| Compound | Space group | Case | Theory | Remark | Result | measured |
|---|---|---|---|---|---|---|
| CHf3N3Zr3 | Cm | neutral nitrogen vacancy (V_{N}) (site 1 of 3), 30-site supercell | GGA-PBEsol | - | DOS within ~0.4 eV of EF 0.560 states/eV per atom | - |
| perovskite manganese titanate | - | - | r2SCAN meta-GGA | not the ground state; doubtful | calculated energy band gap 1.13 eV | - |
| MoS5TeW2 | P3m1 | - | r2SCAN+D3(BJ) | - | lattice parameter a 3.226 Å; c 19.02 Å | - |
| Ag4PdZn5 | P4/mmm | (101) facet, 6.0 Å thick film | GGA-PBEsol | - | surface formation energy 1.28 J/m^2 | - |
| ordered Hf0.75Zr0.25S1.25Se0.75 | P3m1 | neutral sulfur vacancy (V_{S}) (site 5 of 5), 36-site supercell | r2SCAN+D3(BJ) | - | average displacement of first-nearest-neighbor atoms away from the defect site 0.368 Å; displacement d_max of the most displaced host atom 0.384 Å | - |
| Bi2Se2Te | R3m | - | PET-OMat-S+D3(BJ) (machine-learned potential) | - | volume per atom 30.0 Å³ per atom | Bi2Se2Te (R-3m): volume = 29.43 Å³/atom (diffraction) |
| Al2N3Sc | Cm | neutral interstitial fluorine atom (F_{i}), 36-atom supercell, elemental reference states | SevenNet-l3i5+D3(BJ) (machine-learned potential) | - | formation enthalpy -1.37 eV | - |
| F2MnSr2Te2 | P-4m2 | bismuth on the manganese site (Bi_{Mn}), 1 in every 4 substituted | r2SCAN+rVV10 | doubtful: it includes the strain energy of another functional's geometry | substitutional energy 2.66 eV | - |
| Co2MgNb | - | (110) film, approximately 11 Å thick, with In on the outermost Mg sites | DFT-LDA | - | net magnetization 0.00 μ_B/atom | - |
| Al5Ba4CaSn | P-6m2 | lead on the tin site (Pb_{Sn}), 1 in every 4 substituted | r2SCAN meta-GGA | - | substitutional energy 0.06 eV | - |
| ordered AlP0.5As0.5 | P4/mmm | - | DFT-LDA | - | volume per atom 16.7 Å³ per atom | - |
| Au2HgSSeSiTe2 | Cm | - | HSE06 hybrid DFT | - | calculated energy band gap 0.87 eV | - |
| ordered In0.75Ga0.25S | Cm | - | MACE-MPA-0+D3(BJ) (machine-learned potential) | - | volume per atom 25.9 Å³ per atom | - |
| Ge2IrPtSi2 | C2/m | - | r2SCAN meta-GGA | - | DOS within ~0.4 eV of EF 0.224 states/eV per atom | - |
| Co3Pd2Pt | C2/m | - | GGA-PBEsol | - | vL (polycrystal) 5.245 km/s; transverse wave speed cT in a polycrystalline solid 2.659 km/s; Debye temperature from elastic wave velocities 379.4 K | - |
| MoNi14V | Imm2 | - | SevenNet-l3i5 (machine-learned potential) | - | volume per atom 11.1 Å³ per atom | - |
| Ag2GeMgTe4 | I-42m | (100) facet, 6.3 Å thick film | SevenNet-l3i5 (machine-learned potential) | - | surface formation energy 0.15 J/m^2 | - |
| AsSU | P4/nmm | (100) facet, 9.5 Å thick film | GGA-PBEsol | - | surface formation energy 1.34 J/m^2 | - |
| Mn2IrO4 | Cmmm | - | HSE06 hybrid DFT | - | DOS within ~0.4 eV of EF 0.194 states/eV per atom; spin polarization around the Fermi energy 95.94 %; highest spin moment of any atom 4.166 μB | - |
| A15 triniobium aluminide | - | zinc on the niobium site (Zn_{Nb}), 1 in every 24 substituted | r2SCAN+SOC | - | DOS within ~0.4 eV of EF 0.978 states/eV per atom | - |
| Hf2NbAg | P4/mmm | - | MVS | - | DOS within ~0.4 eV of EF 0.962 states/eV per atom | - |
| LaRu3Ta2 | P4/mmm | (110) facet, 6.6 Å thick film | TM | - | work function 3.84 eV | - |
| HfPd6Sc | P4/mmm | - | GGA-PBEsol | - | DOS within ~0.4 eV of EF 0.465 states/eV per atom | - |
| La3CeCo2Ni2N2 | Fmmm | - | r2SCAN meta-GGA | - | DOS within ~0.4 eV of EF 0.789 states/eV per atom; spin polarization around the Fermi energy 12.53 %; highest spin moment of any atom 1.271 μB | - |